DFT results

orthorhombic La2 Ni1 O4 [Cmce, no. 64] by PBE+U → enthalpy of formation -2.95 eV/atom
LiFeO2 [Pna21], transition: Néel by r²SCAN+U fit to orders, Monte Carlo → Néel temperature from energy mapping 642 K [lab value: LiFeO2 (tetragonal, I41/amd): Néel temperature 315 K (approximate)]
orthorhombic Be1 Hf1 Os1 [Pnma, no. 62] by r2SCAN meta-GGA → enthalpy of formation -0.49 eV/atom
trigonal Bi2 Li3 Y1 [P-3m1, no. 164] by r2SCAN meta-GGA → magnetic moment 0.00 μB/atom
orthorhombic Ag1 Cr1 F2 O1 [Pmma, no. 51] by DFT (PBE) → enthalpy of formation -1.63 eV/atom
orthorhombic Cd2 Y1 [Cmmm, no. 65] by r2SCAN meta-GGA → magnetic moment 0.00 μB/atom
monoclinic Ca3 Na1 O5 Ti1 [C2/m, no. 12] by r2SCAN meta-GGA → enthalpy of formation -2.96 eV/atom
tetragonal Eu1 Ir2 Si2 [I4/mmm, no. 139] by DFT (PBE) → V/N 17.2 Å^3/atom [lab value: volume 16.78 Å³/atom (diffraction)]
tetragonal Ag2 F6 Mn1 [P42/mnm, no. 136] by r²SCAN+U → magnetic moment 0.33 μB/atom
β-tridymite silicon dioxide by HSE06 hybrid DFT → theoretical lowest direct bandgap 7.16 eV [lab value: SiO2 (P42/mnm): optical gap 8.75 eV (single crystal, 290 K, optical absorption threshold)]
orthorhombic P1 S1 Si1 [Cmm2, no. 35] by r²SCAN+rVV10 → enthalpy of formation -0.36 eV/atom
hexagonal K1 Li1 Pt3 [P-6m2, no. 187] by DFT (PBE) → max. atomic moment 0.20 μ_B, spontaneous magnetization 0.07 T, Fermi-level spin polarization magnitude 57 %, E(lowest non-FM order) − E(FM) 4 meV per magnetic atom